crystal  space group  case  experiment  method  remark  result
AlP  P42/mnm  -  AlP (F-43m): electronic permittivity 7.56; AlP (zincblende, F-43m): refractive index 3 (300 K)  DFT-r2SCAN  -  mean electronic relative permittivity 7.103; long-wavelength refractive index (mean over directions) 2.665; birefringence (extraordinary less ordinary index) -0.044
6H-plumbous iodide  -  -  PbI2 (hexagonal, P-3m1): band gap 2.3 eV (300 K, direct)  DD-r2SCANH  -  calculated band gap 3.49 eV
Zr2ZnN  R-3m  -  -  PET-OMat-S (machine-learned potential)  -  lowest optical phonon at the zone centre (negative if imaginary) 118.2 cm⁻¹
pyrochlore Sc2Si2O7  Fd-3m  -3% biaxial strain in the (111) plane, other dimensions held  -  r2SCAN+D3(BJ)-ATM  without LO-TO splitting  highest zone-center phonon 982 cm-1
Cd2Zn3Te5  No. 119  -  -  AM05  -  volume 31.5 Å³/atom
NaKSe  No. 129  -  NaKSe (Pnma): volume 28.00 Å³/atom (diffraction)  DFT-PBEsol  -  volume 30.1 Å³/atom
In2PAs  No. 160  +2% (0001) biaxial strain  -  DFT-PBEsol  without LO-TO splitting  highest zone-center phonon 313 cm-1
MgSc2SeS2Te  No. 1  -  -  DFT-PBEsol  -  volume 28.6 Å³/atom
InGaAsBi  No. 115  -  -  PBEsol+D3  -  volume 29.2 Å³/atom
carborundum (SiC)  No. 65  -0.8% (001) biaxial strain  -  r2SCAN+D3(BJ)  -  longest distance from C to its first shell of neighbours 1.367 Å; strain normal to the (001) plane 0.219 %
indium antimonate (InSbO4)  No. 216  -  -  rSCAN  -  calculated band gap 2.38 eV
dizirconium silicide (Zr2Si)  No. 140  -  formation enthalpy -208.36 kJ/mol (298 K)  MS0  -  formation energy -0.74 eV/atom
Pb7Se5Te2  No. 166  -  -  DFT-r2SCAN  without LO-TO splitting  highest zone-center phonon 145 cm-1
SrHfAu2  No. 123  -  -  HISS  -  calculated band gap 0.00 eV
Zn3SeTe2  Imm2  -  -  DFT (LDA)  -  electron effective mass 0.07 m_e
B2 rhodium aluminide  -  -  -  MS-PBEl  -  volume 13.3 Å³/atom
T′-phase lanthanum copper oxide  -  -1% (001) biaxial strain  -  DFT-HSE06  -  calculated band gap 0.00 eV
molybdenum tetraphosphide (MoP4)  No. 15  -  -  WC  -  density of states within about 0.2 eV of the Fermi level 0.087 states/eV per atom
Pt3Au  No. 123  -  -  DFT-HSE06  -  calculated band gap 0.00 eV
copper(II) cyanamide (CuCN2)  No. 63  -  -  DFT-HSE06  doubtful: it relaxed to a cell whose proportions differ from the given one's by over 8%  density of states within about 0.4 eV of the Fermi level 0.233 states/eV per atom; highest zone-centre vibration of the computed cell 2030 cm⁻¹
Ti3Ru  Immm  +2% biaxial strain in the (001) plane, other dimensions held  -  PET-MAD-S 1.6 (machine-learned potential)  without LO-TO splitting  highest zone-center phonon 267 cm-1
Li4OBrI  No. 107  -  -  DFT-r2SCAN  -  calculated band gap 5.28 eV
Ta3W  No. 225  at the lattice parameters of V3W  -  DFT (LDA)  -  lowest optical phonon at the zone centre (negative if imaginary) 223.2 cm⁻¹
YNiGe2  No. 166  -  -  DFT-r2SCAN  -  resistivity times mean free path, ρλ (in the basal plane) 18.15 10⁻¹⁶ Ω m²; resistivity times mean free path, ρλ (along c) 16.63 10⁻¹⁶ Ω m²
Ca2Au3Si  No. 166  -  -  DFT-HSE06  -  formation energy -0.53 eV/atom
ZnTlAlSe3Te  P1  -  -  PET-OMAD-S (machine-learned potential)  -  volume 26.9 Å³/atom
ZrVRu2  No. 225  -  -  DFT-HSE06  -  volume 15.1 Å³/atom
Hg3ZnS4  I-42m  -  -  PET-MAD-S 1.6 (machine-learned potential)  -  volume 24.3 Å³/atom
MgAu2Sn  P4/mmm  -  -  rSCAN  doubtful  mean Fermi velocity 11.94 10⁵ m/s
Ta3TiRh2  P4mm  -  -  DFT-r2SCAN  -  lowest optical phonon at the zone centre (negative if imaginary) 79.76 cm⁻¹
triiron nitride (Fe3N)  No. 182  -  -  DFT-PBEsol  without LO-TO splitting  highest zone-center phonon 603 cm-1
BeZn2CdTe4  No. 111  -  -  AM05  -  calculated band gap 1.34 eV